DFT results

- Pb3SeTe2 [No. 164]: r2SCAN meta-GGA density ρ 8.015 g cm⁻³, average nearest-neighbour interatomic distance 3.196 Å, lattice constant a 4.538 Å, lattice constant c 22.21 Å, average of the 6 shortest interatomic distances from the Pb site 3.209 Å
- NbCoCu4 [No. 216], +3% biaxial strain in the (001) plane: r2SCAN meta-GGA density ρ 8.856 g cm⁻³, average nearest-neighbour interatomic distance 2.467 Å, minimum first-shell distance around Nb 2.731 Å, maximum first-shell Nb–neighbour separation r_max 2.915 Å, out-of-plane strain ε⊥ for the (001) orientation -2.477 %
- MoCo2Ni [No. 119]: r2SCAN meta-GGA density ρ 9.666 g cm⁻³, average nearest-neighbour interatomic distance 2.542 Å, lattice constant a 3.595 Å, lattice constant c 7.245 Å, average of the 12 shortest interatomic distances from the Mo site 2.548 Å
- HfMn2Ni9 [No. 139], I4/mmm order with 56% unlike pairs: r2SCAN meta-GGA density ρ 9.657 g cm⁻³, average nearest-neighbour interatomic distance 2.505 Å, lattice constant a 5.103 Å, lattice constant c 21.57 Å
- Cs2RbBiF6 [Fm-3m]: HSE06 hybrid DFT density ρ 4.620 g cm⁻³, average nearest-neighbour interatomic distance 2.549 Å, lattice constant a 9.897 Å, average of the 6 shortest interatomic distances from the Bi site 2.255 Å; vs experimental value: a = 9.72 Å (diffraction)
- CuPo [No. 216]: r2SCAN meta-GGA density ρ 8.201 g cm⁻³, average nearest-neighbour interatomic distance 2.617 Å, lattice constant a 6.043 Å, average of the 4 shortest interatomic distances from the Cu site 2.617 Å
- C12H14N2O2Te4 [P21/c]: HSE06+D3 density ρ 2.668 g cm⁻³, average nearest-neighbour interatomic distance 1.264 Å, lattice constant a 13.46 Å, b lattice parameter 9.158 Å, lattice constant c 7.406 Å, cell angle beta (conventional cell) 96.53 degrees
- Ca3BiO6 [No. 148]: r2SCAN meta-GGA density ρ 4.763 g cm⁻³, average nearest-neighbour interatomic distance 2.166 Å, lattice constant a 5.907 Å, lattice constant c 14.72 Å, average of the 6 shortest interatomic distances from the Ca site 2.394 Å
- SrMoWS6 [No. 15]: HSE06 hybrid DFT density ρ 4.373 g cm⁻³, average nearest-neighbour interatomic distance 2.384 Å, lattice constant a 5.938 Å, b lattice parameter 10.64 Å, lattice constant c 13.57 Å, cell angle beta (conventional cell) 97.45 degrees
- Sc2SbS [No. 166]: r2SCAN meta-GGA density ρ 4.752 g cm⁻³, average nearest-neighbour interatomic distance 2.720 Å, lattice constant a 3.884 Å, lattice constant c 19.55 Å, average of the 6 shortest interatomic distances from the Sb site 2.889 Å
- BaMn2PSb [No. 107], spins alternating (100) planes: GGA-PBEsol density ρ 6.077 g cm⁻³, average nearest-neighbour interatomic distance 2.595 Å
- Ni3PdTe8 [No. 12]: GGA-PBEsol density ρ 8.077 g cm⁻³, average nearest-neighbour interatomic distance 2.579 Å, lattice constant a 10.23 Å, b lattice parameter 7.771 Å, lattice constant c 8.458 Å, cell angle beta (conventional cell) 127.1 degrees
- Cu5Pd [P4/mmm]: r2SCAN meta-GGA density ρ 9.725 g cm⁻³, average nearest-neighbour interatomic distance 2.508 Å, lattice constant a 2.688 Å, lattice constant c 10.02 Å, average of the 12 shortest interatomic distances from the Cu site 2.572 Å
- CuPd4Se [No. 12]: r2SCAN meta-GGA density ρ 10.52 g cm⁻³, average nearest-neighbour interatomic distance 2.540 Å, lattice constant a 9.165 Å, b lattice parameter 4.334 Å, lattice constant c 5.646 Å, cell angle beta (conventional cell) 126.9 degrees
- HfCoSi [No. 166]: r2SCAN meta-GGA density ρ 9.164 g cm⁻³, average nearest-neighbour interatomic distance 2.430 Å, lattice constant a 3.845 Å, lattice constant c 22.54 Å, average of the 10 shortest interatomic distances from the Hf site 2.850 Å
- InGa3Al2As2Sb4 [P1], P1 order with 36% unlike pairs: HSE06 hybrid DFT density ρ 5.057 g cm⁻³, average nearest-neighbour interatomic distance 2.546 Å, lattice constant a 7.411 Å, b lattice parameter 9.578 Å, lattice constant c 9.589 Å